First-principles data

When Se4O9 (space group R-3) is calculated with HSE06+D3(BJ), the average volume per atom is 12 Å³/atom.

We ran HSEsol on BaSrCdAs2 (space group Cmc2_1) (-3% biaxial strain in the (001) plane) and found that its average volume per atom is 29 Å³/atom.

We ran MACE-MPA-0 (machine-learned potential) on Si7C (space group Amm2) (-2% biaxial strain in the (010) plane) and found that its average volume per atom is 17 Å³/atom.

When Al2PSb (space group R3m) (at 1 GPa) is calculated with PET-MAD-S 1.6+D3(BJ) (machine-learned potential), the average volume per atom is 24 Å³/atom.

We ran r2SCAN+D4 on La2SeSCl2 (space group Pmn2_1) and found that its average volume per atom is 24 Å³/atom.

As measured, unstrained Ir (Fm-3m) has a volume of 14.15 Å³/atom (diffraction). When fcc Ir (-2.25% uniaxial strain along [111]) is calculated with DFT (PBEsol), the average volume per atom is 14 Å³/atom.

When V3Si5Ge (space group C2) is calculated with r2SCAN-L, the average volume per atom is 13 Å³/atom.

We ran MS1 on HfTaNbAu (space group I4/mmm) and found that its average volume per atom is 18 Å³/atom.

We ran HISS on CoAu5 (space group Cmmm) (remark: not the ground state) and found that its average volume per atom is 17 Å³/atom.

When Mo2O2IBr3 (space group P1) is calculated with r2SCAN+rVV10, the average volume per atom is 23 Å³/atom.

We ran r2SCAN+rVV10 on AuC2N3 (space group Cmcm) (+2.4% biaxial strain in the (001) plane) and found that its average volume per atom is 14 Å³/atom.

We ran r2SCAN meta-GGA on Ti2VC2Si (space group P3m1) and found that its average volume per atom is 11 Å³/atom.

When HfZr2SiC4 (space group P3m1) (-0.75% biaxial strain in the (11-20) plane) is calculated with SevenNet-l3i5+D3(BJ) (machine-learned potential), the average volume per atom is 15 Å³/atom.

We ran DFT (PBEsol) on TaRh2Zn (space group I4/mmm) and found that its average volume per atom is 14 Å³/atom.

We ran DFT (PBEsol) on BaIrGe (space group P4/nmm) (-1.5% biaxial strain in the (001) plane) and found that its average volume per atom is 27 Å³/atom.

Experimentally, unstrained GaS (P63/mmc) has a volume of 21.57 Å³/atom (diffraction). When GaS (space group Pnnm) (+2% uniaxial strain along [100]) is calculated with r2SCAN+D4, the average volume per atom is 22 Å³/atom.

When CuGe2P3 (space group Imm2) is calculated with HSE06 hybrid DFT, the average volume per atom is 19 Å³/atom.

We ran HSE06 hybrid DFT on Ba2Cd3AgGe4 (space group C222) and found that its average volume per atom is 25 Å³/atom.

We ran PET-OMat-S+D3(BJ) (machine-learned potential) on NaAlSe2 (space group C2/c) (-1.6% biaxial strain in the (001) plane) (remark: doubtful: it relaxed to a cell whose proportions differ from the given one's by over 8%) and found that its average volume per atom is 23 Å³/atom.

In experiments on unstrained NiMn (Pm-3m), the volume is 13.23 Å³/atom (diffraction). We ran DFT-LDA on B2 NiMn (space group Pm-3m) (+3% uniaxial strain along [111]) and found that its average volume per atom is 12 Å³/atom.

When ordered Zr0.5Ti0.5 (space group P-3m1) (4 + 4 superlattice) is calculated with EAM (force field), the average volume per atom is 21 Å³/atom.

When HfGe2N4 (space group I-42d) is calculated with r2SCAN+D3(BJ), the average volume per atom is 12 Å³/atom.

We ran r2SCAN+D4 on MgCdS2 (space group P-4m2) and found that its average volume per atom is 24 Å³/atom.

We ran PET-MAD-S 1.6 (machine-learned potential) on Pd6AgAu3Sb2 (space group Cm) and found that its average volume per atom is 17 Å³/atom.